Within PET-OMAD-S (machine-learned potential), SrAu2Ga [P63/mmc, #194] is found to have a ΔHf of -0.56 eV/atom.

Ru4Rh3Co5 [P3m1, #156] was studied in DFT-PBEsol, where its ΔHf equals 0.09 eV/atom.

Li4V4Os4Sn3Pb [P-43m, #215] was studied in DFT-HSE06, where its ΔHf equals -0.23 eV/atom.

tetrapalladium sulfide [P-421c, #114] was studied in DFT-r2SCAN, where its ΔHf equals -0.23 eV/atom. In experiments on it, the formation enthalpy is -67 kJ/mol (298 K).

Cs2IrCl4Br2 [I4/mmm, #139] was studied in DFT-r2SCAN, where its ΔHf equals -1.42 eV/atom.

InGa3N2As2 [R3m] was studied in DFT (LDA) (remark: doubtful: it includes the strain energy of another functional's geometry), where its ΔHf equals -0.07 eV/atom.

Within DFT-r2SCAN, Gd2Pd6In [P-3m1, #164] is found to have a ΔHf of -0.74 eV/atom.

D024 ZrPd3 was studied in DFT-PBEsol, where its ΔHf equals -0.86 eV/atom. As measured, it has a formation enthalpy of -337.6 kJ/mol (powder, direct synthesis calorimetry).

Within DFT-HSE06, Ba2RhNi2 [R-3m, #166] (remark: doubtful: it includes the strain energy of another functional's geometry) is found to have a ΔHf of -0.12 eV/atom.

Ta2Nb2Mn [I4/mmm, #139] was studied in DFT-PBEsol, where its ΔHf equals -0.08 eV/atom.

ordered Na0.75Li0.25O [Cm, #8] was studied in RPA@r²SCAN, where its ΔHf equals -1.30 eV/atom.

Within OFR2, Ti5ZnSb2 [I4/mcm, #140] (remark: doubtful: it includes the strain energy of another functional's geometry) is found to have a ΔHf of -0.48 eV/atom.

Within DFT-r2SCAN, TaNbO5 [Cm, #8] (remark: doubtful: it relaxed to a cell whose proportions differ from the given one's by over 8%) is found to have a ΔHf of -2.89 eV/atom.

Within DFT-r2SCAN, YAgS2 [P-421m, #113] is found to have a ΔHf of -1.59 eV/atom.

Within r²SCAN+rVV10, BaFeTeO6 [P312, #149] (remark: doubtful: it includes the strain energy of another functional's geometry) is found to have a ΔHf of -1.83 eV/atom.

Within DFT-HSE06, Nb5Ru6Pt [Immm, #71] (remark: doubtful: it includes the strain energy of another functional's geometry) is found to have a ΔHf of -0.43 eV/atom.

Fe5Co3Pt2 [P4/mmm, #123] was studied in DFT-r2SCAN, where its ΔHf equals -0.25 eV/atom.

Ba3HfSn2O9 [P-3m1, #164] was studied in DFT-PBEsol, where its ΔHf equals -2.70 eV/atom.

NiPd3Au3In2 [Cm, #8] was studied in DFT-HSE06, where its ΔHf equals -0.37 eV/atom.

Within DFT-r2SCAN, FeMn3Co2Pt4 [Amm2, #38] (remark: not the ground state) is found to have a ΔHf of -0.27 eV/atom.

Ti8Ni2CuAg [I4/mmm, #139] was studied in optPBE-vdW, where its ΔHf equals -0.20 eV/atom.

Within r²SCAN+SOC, Zr8NbMoGa6 [I-42m, #121] is found to have a ΔHf of -0.56 eV/atom.

PdWP2 [P63/mmc, #194] was studied in DFT-r2SCAN, where its ΔHf equals -0.41 eV/atom.

Within r²SCAN-L, Y4HfZr2O12 [P-1, #2] (remark: doubtful: it includes the strain energy of another functional's geometry) is found to have a ΔHf of -3.78 eV/atom.

V5S4 [I4/m, #87] was studied in MS1 (remark: doubtful: it includes the strain energy of another functional's geometry), where its ΔHf equals -0.92 eV/atom.

Y4Hf2As3P3 [Cm, #8] was studied in DFT-r2SCAN, where its ΔHf equals -1.66 eV/atom.

Within optB86b-vdW, Ni4AgAl5 [P4/mmm] (remark: doubtful: it includes the strain energy of another functional's geometry) is found to have a ΔHf of -0.55 eV/atom.

Within DFT (LDA), BaPdO3 [C2/m, #12] (remark: doubtful: it includes the strain energy of another functional's geometry) is found to have a ΔHf of -1.76 eV/atom.

Lu3In5 [Cmmm, #65] was studied in PET-OMAD-S (machine-learned potential), where its ΔHf equals -0.44 eV/atom.

U3Ga5 [Cmmm, #65] was studied in DFT-r2SCAN, where its ΔHf equals -0.18 eV/atom.

Ti3V2N4 [C2/m, #12] was studied in DFT-r2SCAN, where its ΔHf equals -1.63 eV/atom.

Within SevenNet-0 (machine-learned potential), CoIn5 [I4/mcm, #140] is found to have a ΔHf of 0.03 eV/atom.